* monoclinic Ba4P2IBr (P2/m): DFT-PBEsol volume 37 Å³/atom
* WTlOBr4 (C2/m): rVV10 volume 27 Å³/atom
* rhombohedral BaNiCu2 (R3m): DFT-PBEsol volume 20 Å³/atom
* rhombohedral double perovskite Ba2BiTaO6: SevenNet-0 (machine-learned potential) volume 16 Å³/atom
* tetragonal KAuGe2 (P4/mmm): optPBE-vdW volume 44 Å³/atom
* monoclinic ScBiS2 (C2/c): DFT-PBEsol volume 24 Å³/atom
* rhombohedral ZnSc4As4S (R3m): r2SCAN+rVV10 volume 26 Å³/atom
* cubic copper palladium nitride (PdCu3N) (Pm-3m): HSE12s+SOC volume 11 Å³/atom
* hexagonal Hf2Nb2Al3 (P6/mmm): SCAN volume 18 Å³/atom
* Sc2AgGa3 (Pmm2), at 8 GPa: DFT-r2SCAN volume 17 Å³/atom
* monoclinic Y4Ge2Br3Cl (Cm): r2SCAN+D3(BJ) volume 28 Å³/atom
* wolframite-type magnesium wolframate: SCAN+rVV10 volume 11 Å³/atom; vs experiment: volume = 11.00 Å³/atom (diffraction)
* monoclinic SnSiGe2 (Pm): DFT-r2SCAN volume 25 Å³/atom
* triclinic Mg5ZnTeS2Se3 (P1): OFR2 volume 25 Å³/atom
* orthorhombic BaAuInGa2 (Imm2): DFT (LDA) volume 23 Å³/atom
* B19′ NiTi: DFT-HSE06 volume 13 Å³/atom; vs experiment: volume = 13.68 Å³/atom (diffraction)
* hexagonal WMo3Se8 (P-6m2): HSE06+D3(BJ) volume 19 Å³/atom
* Ga3BNAs3 (Cm): DFT-HSE06 volume 18 Å³/atom
* La2InGe (P4/mmm): DFT-r2SCAN volume 28 Å³/atom
* hexagonal RbIn2TlSe4 (P-6m2), -2% biaxial strain parallel to (10-10): SevenNet-0 (machine-learned potential) volume 29 Å³/atom
* tetragonal MgNb2Rh3 (P4/mmm): DFT-r2SCAN volume 15 Å³/atom
* tetragonal Cs3RbMg4Bi4 (I4mm): DFT-HSE06 volume 38 Å³/atom
* cubic Co3Ni (Pm-3m), under an applied pressure of 1.5 GPa: HISS volume 11 Å³/atom
* Fe5S4 (I4/m): DFT-PBEsol volume 12 Å³/atom
* cubic PdCu7 (Fm-3m): PET-OMat-S (machine-learned potential) volume 12 Å³/atom
* hexagonal ScCu2Sn3 (P6/mmm): DFT-r2SCAN volume 22 Å³/atom
* tetragonal V5S4 (I4/m): DFT-PBEsol volume 14 Å³/atom; vs experiment: volume = 14.47 Å³/atom (diffraction)
* trigonal CaCd2Sb2 (P-3m1), under an applied pressure of 2 GPa: BEEF-vdW volume 29 Å³/atom; vs experiment: CaCd2Sb2 (P-3m1) at ambient pressure: volume = 28.44 Å³/atom (diffraction)
* orthorhombic cobalt monosilicide (CoSi) (Pnma), +2.4% biaxial strain parallel to (001): DFT-HSE06 volume 11 Å³/atom
* cubic Co7Ge (Fm-3m): DFT (LDA) (remark: doubtful) volume 10 Å³/atom
* hexagonal CaAuSi (P-6m2): optPBE-vdW volume 21 Å³/atom
* SrBi2O6 (P-31m): BLYP volume 17 Å³/atom; vs experiment: volume = 15.77 Å³/atom (diffraction)